Within GGA-PBEsol, Zr3TiO8 (space group P-43m) (+2.4% biaxial strain in the (001) plane, other dimensions held) (remark: doubtful) is found to have a hole effective mass m_h* harmonically averaged over directions of 2.712 mₑ.
Within r²SCAN, Zn2GaMg (space group Pmma) (+1% uniaxial strain along [001]) is found to have a maximum distance from Mg to its first-shell neighbors of 3.108 Å and a ⟨ε_⊥⟩ of -0.176 %.
Within PET-OMAD-S (machine-learned potential), HfZrSi2As2 (space group P4mm) is found to have an elastic stiffness c44 of 60.05 GPa, a Poisson's ratio (Voigt–Reuss–Hill average) of 0.247, a polycrystalline longitudinal elastic wave velocity v_l of 5.459 km/s, a polycrystalline transverse sound velocity of 3.162 km/s and a Debye temperature from elastic constants of 402.6 K.
Mo4Pt5Pd (space group P4/mmm) was studied in r²SCAN+SOC, where its formation enthalpy equals -0.3 eV atom⁻¹.
Within PBEsol+DMFT, Cd3MnS3Se (space group Amm2) (+2% biaxial strain in the (001) plane, other dimensions held) is found to have a highest long-lived on-site d-electron moment in the paramagnetic (PM) phase of 4.811 μ_B and a largest unscreened (instantaneous) d-shell local moment of 4.830 μ_B.
Within GGA-PBEsol, CaAgAuGeS4 (space group C2) is found to have a mean atomic volume of 22 Å³/atom.
Within r²SCAN, VPt3 (space group P63/mmc) is found to have a formation enthalpy of -0.5 eV atom⁻¹. In the lab, VPt3 (I4/mmm) shows a formation enthalpy of -110 kJ/mol, or -0.284 eV/atom (direct synthesis calorimetry at 1473 K).
AgCuHgGeTe4 (space group I-4) was studied in HSE06, where its calculated band gap equals 0.2 eV.
Within SevenNet-0+D3(BJ) (machine-learned potential), CsNa2TaTeSe3 (space group Cm) (remark: doubtful: it relaxed to a cell whose proportions differ from the given one's by over 8%; without LO-TO splitting) is found to have a highest phonon wavenumber at q = 0 (without LO–TO splitting) of 270 1/cm.
Ba3SrNb2O9 (space group P-3m1) (+6.75% shear strain between [0001] and [11-20]) was studied in DD-r²SCANH, where its calculated direct band gap equals 5.115 eV.
Within GGA-PBEsol, Cu2CoO3 (space group Pmmn) is found to have a mean density of states in a window of roughly ±0.4 eV centred on E_F of 0.731 states/eV per atom, a spin polarization near E_F of -36.39 % and a maximum local spin moment of 2.383 μ_B.
Co8Fe4AlSi3 (space group Pm-3m) (+1.5% biaxial strain in the (001) plane) was studied in GGA-PBEsol, where its theoretical density equals 7.663 g/cm³, its average distance from each atom to its closest neighbor equals 2.405 Å, its shortest Fe–X distance (X in the first shell) equals 2.388 Å, its maximum distance from Fe to its first-shell neighbors equals 2.436 Å and its lattice strain perpendicular to the (001) planes equals -1.662 %.